Calculated properties

| Compound | Symmetry | Case | Functional | Volume [Å³ per atom] | experiment |
|---|---|---|---|---|---|
| Mo1 Si4 W1 | Cmmm | - | DFT (PBE) | 14 | - |
| W2MoCrN4 | Cm | +0.75% biaxial strain in the (100) plane | PET-OMat-S (machine-learned potential) | 10 | - |
| Lu1 O4 Ta1 | P$\bar{4}$m2 | at 2.5 GPa | DFT (PBEsol) | 11 | Lu1 O4 Ta1 (P2/c) at ambient pressure: volume = 11.92 Å³/atom (diffraction) |
| S2 Zr1 | Pca2$_1$ | +0.75% [100] uniaxial strain | PET-OMAD-S (machine-learned potential) | 20 | - |